First-principles data

In the lab, Rb2PbO3 (Cmc21) shows a volume of 20.34 Å³/atom (diffraction). At the SevenNet-0 (machine-learned potential) level, Rb2PbO3 [Cmcm, orthorhombic] shows a V/N of 21.4 Å³ per atom.
Experimentally, unstrained BeO (P63mc) has a volume of 6.90 Å³/atom (diffraction). At the PBE level, wurtzite beryllia [P6_3mc, hexagonal] (-0.5% biaxial strain in the (0001) plane) shows a V/N of 7.0 Å³ per atom.
As measured, MgH4O2Cl2 (C2/m) has a volume of 12.65 Å³/atom (298 K, diffraction). According to PBE, MgH4O2Cl2 [C2/m, monoclinic] has a V/N of 13.6 Å³ per atom.
According to PBEsol, Al2PSb [P4/mmm] (at 3 GPa) has a V/N of 19.1 Å³ per atom.
As measured, K2Se (Fm-3m) has a volume of 37.69 Å³/atom (diffraction). At the PBE level, antifluorite dipotassium selenide shows a V/N of 38.3 Å³ per atom.
At the PBE level, CoRuNi2Si4 [Pm, monoclinic] shows a V/N of 12.5 Å³ per atom.
At the r2SCAN level, TiGe3Si2N8 [Pm, monoclinic] shows a V/N of 11.9 Å³ per atom.
At the PET-MAD-S 1.6 (machine-learned potential) level, Be2NiCdAl2 [Pm, monoclinic] (at 12 GPa) shows a V/N of 12.6 Å³ per atom.